## wurtzite boron nitride, -4.5% axial strain in the [112̄0] direction
DFT-PBEsol results
energy relative to the unstrained structure: 38.30 meV atom⁻¹
uniaxial stress (tension positive): -47.71 GPa

## rhombohedral BiFeO3 (space group R3c), -1.5% uniaxial strain along [0001]
mBJ results
computed lowest direct band-gap energy E_dir: 2.407 eV

## PbZr₂O₂ (space group I4/mmm, No. 139)
DFT-r2SCAN results
lattice parameter along the a axis: 3.691 angstrom
c-axis lattice parameter: 11.97 angstrom
density ρ: 8.582 g cm⁻³
average nearest-neighbor distance: 2.378 angstrom
average distance from Zr to its 4 nearest neighbors: 2.173 angstrom

## RbNaMg2P2 (space group P4mm)
PET-MAD-S 1.6 (machine-learned potential) results
average volume per atom: 25.2 A^3/atom

## YInNa₂I₆ (space group R3, No. 146)
DFT-HSE06 results
remark: without LO-TO splitting
highest-frequency Γ mode without LO–TO splitting: 161 cm^-1

## Li₄Rb₂PSb (space group Pmm2, No. 25)
DFT-r2SCAN results
average volume per atom: 26.5 A^3/atom

## Al₄P₂AsSb (space group Amm2, No. 38), +1.5% biaxial strain in (001), no Poisson relaxation
DFT-r2SCAN results
average nearest-neighbor distance: 2.454 angstrom
shortest bond length from As to its first coordination sphere: 2.487 angstrom
longest As–neighbour distance in the first coordination sphere: 2.513 angstrom

## InTl₂KBr₄ (space group P2/m, No. 10), ε_biax = -1.6% in the (100) plane
DFT-HSE06 results
computed lowest direct band-gap energy E_dir: 2.407 eV

## Ti₂HfS₆ (space group P3̄1m, No. 162), ε_biax = -1.5% in the (0001) plane
PET-MAD-S 1.6+D3(BJ) (machine-learned potential) results
remark: without LO-TO splitting
highest-frequency Γ mode without LO–TO splitting: 389 cm^-1

## YRb₂KI₆ (space group R3̄, No. 148)
DFT-HSE06 results
average volume per atom: 50.2 A^3/atom

## wulfenite (PbMoO4) (space group I41/a)
AM05 results
computed lowest direct band-gap energy E_dir: 2.770 eV

## Al6Si5 (space group R-3c), -0.8% biaxial strain in the (0001) plane
DFT-HSE06 results
lowest optical phonon frequency at Γ (imaginary shown as negative): 75.13 cm^-1

## In3NAs2 (space group P3m1), -1% biaxial strain in the (10-10) plane
DFT (LDA) results
average volume per atom: 22.9 A^3/atom

## SnPdTe₄ (space group C2/m, No. 12)
HSE06+D3(BJ) results
computed band gap: 0.00 eV

## CaAu2P (space group Cm)
DFT (LDA) results
DOS near EF (about ±0.2 eV): 0.410 states/eV per atom
mean magnitude of the group velocity on the Fermi surface: 4.575 10⁵ m/s
Drude ħω_p (rms average over x, y and z): 3.575 eV
directionally averaged resistivity–mean free path product: 19.68 10⁻¹⁶ Ω m²

## InAlSc₂YN₅ (space group Cm, No. 8)
r²SCAN+D3(BJ) results
remark: doubtful: it includes the strain energy of another functional's geometry
E_form: -1.49 eV per atom

## RuSrP (space group P4/nmm, No. 129)
DFT-r2SCAN results
DOS near EF (about ±0.4 eV): 0.510 states/eV per atom

## V₂LuYSe₈ (space group I4̄, No. 82), ε_biax = +1.5% in the (001) plane
TM results
energy relative to the unstrained structure: 3.449 meV atom⁻¹
mean biaxial stress (tension positive): 1.489 GPa

## VTl₃Se₃S (space group R3m, No. 160)
PET-OMat-S (machine-learned potential) results
bulk modulus K: 21 GPa

## MgK₂GeSe₃S (space group Cm, No. 8)
MS-B86bl results
directionally averaged hole effective mass (harmonic mean): 0.948 m0
formation energy referenced to the I4̄2m phases of K₂MgGeSe₄ and K₂MgGeS₄: 2.492 meV atom⁻¹

## TiLu₂O₅ (space group Cmcm, No. 63)
DFT-HSE06 results
computed lowest direct band-gap energy E_dir: 4.870 eV

## Cu₂AgAsTe₄ (space group I4̄2m, No. 121)
DFT-r2SCAN results
lowest optical phonon frequency at Γ (imaginary shown as negative): 36.23 cm^-1

## GaAlNaLiS₄ (space group I4̄, No. 82)
DFT-PBEsol results
static k value: 7.7

## Pb₂SeTe (space group R3̄m, No. 166), ε_biax = -1.5% in the (0001) plane
HISS+SOC results
computed band gap: 0.00 eV
measured: unstrained PbSe0.5Te0.5 (alloy, Fm-3m): band gap = 0.3 eV (300 K, optical gap)